Calculated properties

PBEsol predicts that Ni<sub>6</sub>Ge<sub>2</sub>P (space group P-62m, #189) (at 4 GPa) has a relative volume variation of -1.891 %.
PBEsol predicts that alpha-PbO2-type TiO<sub>2</sub> (+0.8% uniaxial strain along [001]) has a frequency of the lowest Γ-point optical mode (negative values denote imaginary frequencies) of 144.8 cm-1, an orientationally averaged electronic relative permittivity ε<sub>r</sub>,∞ of 7.546 and a n<sub>∞</sub> (orientational average) of 2.747. In the lab, unstrained TiO2 (phase not stated) shows a refractive index of 2.586. In the lab, unstrained TiO2 (rutile, P42/mnm) shows an electronic permittivity of 7.3 (square of refractive index).
PBE predicts that ordered Ga<sub>0.5</sub>Al<sub>0.5</sub>Sb (space group Pmn2<sub>1</sub>, #31) (remark: without LO-TO splitting) has a highest phonon wavenumber at q = 0 (without LO–TO splitting) of 313 cm-1.
PBEsol+D3(BJ) gives zinc-blende GaP an average volume per atom of 20.1 Å3/atom. As measured, GaP (F-43m) has a volume of 20.24 Å³/atom (diffraction).
MACE-MPA-0 (machine-learned potential) gives ordered Hf<sub>0.5</sub>Zr<sub>0.5</sub>NbO<sub>4</sub> (space group C222, #21) an average volume per atom of 13.9 Å3/atom.
vdW-DF-C09 predicts that Ru<sub>2</sub>RhCo (space group Pmm2, #25) (+3% biaxial strain in the (001) plane) has a net magnetization of 0.00 μB/atom.
HSE06@PBE gives CdZnSe2 (space group R3m) a computed lowest direct bandgap of 1.415 eV. Experimentally, CdZnSe2 (alloy, F-43m) has a band gap of 2.1 eV (experimental value quoted from Adachi's 2009 compilation).
PW91 predicts that wurtzite BN (-2.25% biaxial strain in the (0001) plane) has an elastic strain energy of 21.18 meV per atom and an average in-plane normal stress (+ tensile, − compressive) of -26.39 GPa.
PBE gives CaAl2HfO6 (space group R32) a computed energy band gap of 3.81 eV.
SevenNet-l3i5 (machine-learned potential) gives Pt<sub>7</sub>NiGe<sub>4</sub>Si<sub>4</sub> (space group Pm, #6) (+0.5% biaxial strain in the (001) plane) an elastic strain energy of 0.286 meV per atom and an average in-plane normal stress (+ tensile, − compressive) of 0.584 GPa.
PBE predicts that Cs2Te (space group Fm-3m) has a computed energy band gap of 1.78 eV. Experimentally, Cs2Te (Pnma) has a band gap of 3.2 eV (p-type).
LDA gives NiAs-type MnTe an avg. Fermi velocity v<sub>F</sub> of 2.858 10⁵ m/s and a largest single-site spin moment (m<sub>max</sub>) of 4.067 Bohr magnetons. In the lab, it shows an ordered moment of 5 μB (NiAs type, for Mn).
optB88-vdW predicts that Ru<sub>5</sub>Pt<sub>3</sub> (space group P-6m2, #187) (+2.4% biaxial strain in the (0001) plane) has a N(E) within ~0.2 eV of E<sub>F</sub> of 1.185 states/eV per atom.
LDA gives Au3Pb (space group Fm-3m) a N(E) within ~0.2 eV of E<sub>F</sub> of 0.271 states/eV per atom and an avg. Fermi velocity v<sub>F</sub> of 10.01 10⁵ m/s.
PBEsol predicts that Al4P2BiSb (space group Pmm2) has a longest Bi–X distance (X = first-shell neighbor) of 2.673 Å.
optB86b-vdW gives InBNP (space group P-6m2, #187) a computed energy band gap of 0.47 eV.